DFT results

1. CoMgNi (space group Imma, orthorhombic): r²SCAN B<sub>0</sub> 128 GPa
2. BaHfSnTe₅ (space group No. 1): r²SCAN ρ<sub>calc</sub> 6.04 g/cm^3, formation energy ΔE<sub>cp</sub> relative to the most competing phases 87 meV per atom, cohesive energy 3.78 eV per atom, DOS at the Fermi level 0.32 per eV per atom
3. N<sub>7</sub>SiV<sub>6</sub> (space group R-3m, rhombohedral): r²SCAN average volume per atom 8.4 Å3/atom
4. AsClTe (space group P3c1, trigonal), (11-20) surface plane: r²SCAN+rVV10 (remark: perhaps lowered by a distortion) surface energy per unit area 0.44 J/m2
5. AlSb<sub>3</sub>Sn<sub>3</sub> (space group P3m1, trigonal): r²SCAN+rVV10 average volume per atom 29.6 Å3/atom
6. Pd<sub>2</sub>Se (space group Pnma, orthorhombic): r²SCAN average volume per atom 16.6 Å3/atom
7. Ir2PdGe (space group P4/mbm): r²SCAN E<sub>f</sub> -0.14 eV per atom
8. HgLi<sub>2</sub>O<sub>2</sub> (space group R-3m, rhombohedral), (10-11) surface plane: r²SCAN ionisation energy 5.14 eV
9. CuNi2PtO5 (space group P2/m): r²SCAN+U ρ<sub>calc</sub> 7.84 g/cm^3, formation energy ΔE<sub>cp</sub> relative to the most competing phases 60 meV per atom
10. OsSbSe (space group P2<sub>1</sub>, monoclinic): r²SCAN+rVV10 average volume per atom 20.0 Å3/atom
11. Co<sub>4</sub>In<sub>3</sub>LiPd<sub>2</sub>Zr<sub>2</sub> (space group Immm, orthorhombic), (110) surface plane: r²SCAN surface energy per unit area 1.75 J/m2
12. GaGe<sub>3</sub>N<sub>5</sub> (space group C2/m, monoclinic): r²SCAN ρ<sub>calc</sub> 5.00 g/cm^3, formation energy ΔE<sub>cp</sub> relative to the most competing phases 82 meV per atom, cohesive energy 4.46 eV per atom
13. Fe (iron) (space group Im-3m, cubic), non-spin-polarized: r²SCAN average volume per atom 10.2 Å3/atom [experiment: Fe (Im-3m): volume 11.78 Å³/atom (diffraction)]
14. Fe<sub>4</sub>MgP<sub>2</sub> (space group Pnnm, orthorhombic): r²SCAN theoretical energy band gap 0.00 eV
15. LaGeO2(PO4) (space group P21/c): r²SCAN+rVV10 theoretical energy band gap 3.84 eV
16. GePdSn (space group P3m1, trigonal): PET-MAD, harmonic, on a structure that the potential relaxed and DFT didn't lowest Γ-point optical phonon frequency from a machine-learned potential (negative if imaginary) 7 cm⁻¹, highest Γ-point phonon frequency without LO-TO splitting (machine-learning potential) 284 cm⁻¹, minimum phonon frequency over cell-doubling q-points with a machine-learned interatomic potential (negative values denote imaginary frequencies) 3 cm⁻¹, largest imaginary phonon frequency from a machine-learning potential (given as negative, 0 if none) 0 cm⁻¹, highest phonon frequency from a machine-learned interatomic potential 284 cm⁻¹, average phonon frequency from a machine-learning interatomic potential 143 cm⁻¹
17. AgIr (space group P2/m, monoclinic): r²SCAN average volume per atom 15.6 Å3/atom
18. AsFeNiSb (space group Pmn2<sub>1</sub>, orthorhombic): r²SCAN total magnetic moment per atom 0.44 μB per atom
19. B<sub>3</sub>Cr<sub>2</sub>La (space group P-3m1, trigonal): r²SCAN E<sub>f</sub> -0.34 eV per atom
20. NbPt<sub>3</sub>Si (space group P4/nmm, tetragonal), compare: mixture: PBEsol DFT energy gap at the PBEsol level 0.00 eV
21. BiCdNa<sub>3</sub>O (space group Cmcm, orthorhombic), (041) surface plane: r²SCAN+rVV10 surface energy per unit area 0.52 J/m2
22. YTiN2 (space group P1): r²SCAN average volume per atom 12.3 Å3/atom
23. GeTi<sub>7</sub> (space group C2/m, monoclinic): r²SCAN maximum local moment m<sub>max</sub> 0.50 μB, saturation magnetic polarisation J<sub>s</sub> 0.00 T, Fermi-level spin polarization magnitude 1 %
24. CoGePd (space group P4/nmm, tetragonal), double counting: fixed, bands: r2scan, kelvin: 600: r²SCAN+DMFT at 600 K with a fixed double counting, paramagnetic E<sub>g</sub> (DMFT, paramagnetic) 0.0 eV, maximum single-axis long-lived local moment of the paramagnetic phase from DMFT 0.44 μB, maximum instantaneous local moment along a single axis (DMFT) 1.44 μB